Calculated properties

WSe2 in P-6m2; PET-OMAD-S+D3(BJ) (machine-learned potential); V/N 20.5 Å³ per atom; vs experiment: WSe2 (P63/mmc): volume = 20.15 Å³/atom (diffraction)
LaAs2 in No. 65; vdW-DF2; electronic density of states near the Fermi level (within about 0.2 eV) 0.347 states/eV per atom
LaYFe2CSi2 in No. 8, -2.4% uniaxial strain along [010]; r²SCAN+SOC; electronic density of states near the Fermi level (within about 0.2 eV) 0.429 states/eV per atom
Sr2Pb4O4BrCl3 in No. 1, -2% biaxial strain in the (001) plane; r²SCAN+rVV10; longest Cl–neighbour distance in the first coordination sphere 2.889 Å; ε_⊥ (normal to the (001) plane) 1.351 %
ScCo2Sn in No. 123, P4/mmm order with 33% unlike pairs; r²SCAN; electronic density of states near the Fermi level (within about 0.4 eV) 0.435 states/eV per atom; spin polarization ratio near the Fermi energy 11.48 %; highest spin magnetic moment among all atomic sites 1.044 Bohr magnetons; vs experiment: ScCo2Sn (Fm-3m): ordered moment = 0.55 μB (for Co, magnetization at 5 K)
C2N2Te3 in No. 62; mBJ; m_e* 0.75 m_0
Ga3Al3N5P in No. 25, -0.5% uniaxial strain along [010]; PET-OMat-S (machine-learned potential); E_strain 0.205 meV/atom; uniaxial stress (+ tensile, − compressive) -1.071 GPa
Sr2Ti2As2OF2 in No. 139; LDA (remark: doubtful: it includes the strain energy of another functional's geometry); ΔH_f -2.58 eV atom⁻¹